{"formula": "R-niobium pentoxide", "xc": "DFT (r2SCAN)", "atomic volume [Å³/atom]": 14.0, "experiment": "volume 14.64 Å³/atom (diffraction)"}
{"formula": "LaCuZnAs2", "sg": "P3m1", "xc": "DFT (r2SCAN)", "atomic volume [Å³/atom]": 21.2}
{"formula": "Hg3Te2S", "sg": "Cmc21", "xc": "r²SCAN+rVV10", "atomic volume [Å³/atom]": 31.4}
{"formula": "tetragonal Ag2 Cd1 Se4 Sn1", "sg": "#121", "xc": "r²SCAN+rVV10", "atomic volume [Å³/atom]": 27.5}
{"formula": "hexagonal Nb3 S6 Sn1", "sg": "#182", "xc": "DFT (r2SCAN)", "atomic volume [Å³/atom]": 21.3}
{"formula": "orthorhombic Cu3 S2 Ta1 Te2", "sg": "#35", "xc": "DFT (r2SCAN)", "atomic volume [Å³/atom]": 23.5}
{"formula": "tetragonal Cs1 Na1 Te1", "sg": "#129", "xc": "r²SCAN+rVV10", "atomic volume [Å³/atom]": 39.5}
{"formula": "monoclinic magnesium metavanadate (MgV2O6)", "sg": "#12", "xc": "DFT (r2SCAN)", "atomic volume [Å³/atom]": 12.9, "experiment": "volume 11.28 Å³/atom (diffraction)"}
{"formula": "monoclinic Ca2 Li4 Mg1 N6 Si2", "sg": "#12", "xc": "DFT (r2SCAN)", "atomic volume [Å³/atom]": 10.7}
{"formula": "tetragonal Ge1 Li2 O5 V1", "sg": "#129", "xc": "r²SCAN+U", "atomic volume [Å³/atom]": 10.6}
{"formula": "monoclinic In1 Mn1 O6 Te1", "sg": "#7", "xc": "r²SCAN+U", "atomic volume [Å³/atom]": 11.6}
{"formula": "DyCl3", "sg": "Cmcm", "xc": "r²SCAN+rVV10", "atomic volume [Å³/atom]": 23.5, "experiment": "volume 23.97 Å³/atom (diffraction)"}
{"formula": "triclinic Ba1 C2 Co1 O6", "sg": "#2", "xc": "r²SCAN+U", "atomic volume [Å³/atom]": 12.4}
{"formula": "orthorhombic europium(II) tetraborate (EuB4O7)", "sg": "#31", "xc": "DFT (r2SCAN)", "atomic volume [Å³/atom]": 8.4, "experiment": "volume 8.41 Å³/atom (diffraction)"}
{"formula": "monoclinic Ag3 As2 Fe1 O8", "sg": "#12", "xc": "r²SCAN+U", "atomic volume [Å³/atom]": 12.8}
{"formula": "langasite-type La3Zn3SbSi2O14", "xc": "DFT (r2SCAN)", "atomic volume [Å³/atom]": 13.3}
{"formula": "InGeTe3", "sg": "P-31m", "xc": "r²SCAN+rVV10", "atomic volume [Å³/atom]": 31.9}
{"formula": "orthorhombic B4 S7 Sn1", "sg": "#31", "xc": "DFT (r2SCAN)", "atomic volume [Å³/atom]": 16.3}
{"formula": "spinel cadmium chromium sulfide", "sg": "#227", "xc": "DFT (r2SCAN)", "atomic volume [Å³/atom]": 19.4, "experiment": "volume 19.05 Å³/atom (diffraction)"}
{"formula": "K2P2O5F2", "sg": "C2/c", "xc": "DFT (r2SCAN)", "atomic volume [Å³/atom]": 15.6, "experiment": "volume 15.64 Å³/atom (diffraction)"}
{"formula": "monoclinic C1 N6 Si4 Y2", "sg": "#14", "xc": "DFT (r2SCAN)", "atomic volume [Å³/atom]": 11.7}
{"formula": "trigonal Ba3 Fe3 O14 Si2 Ta1", "sg": "#150", "xc": "r²SCAN+U", "atomic volume [Å³/atom]": 14.6}
{"formula": "apatite-type Sr10(PO4)6S", "xc": "DFT (r2SCAN)", "atomic volume [Å³/atom]": 14.7, "experiment": "volume 14.65 Å³/atom (diffraction)"}
{"formula": "tetragonal Ba1 F1 S2 Sc1", "sg": "#123", "xc": "DFT (r2SCAN)", "atomic volume [Å³/atom]": 21.6}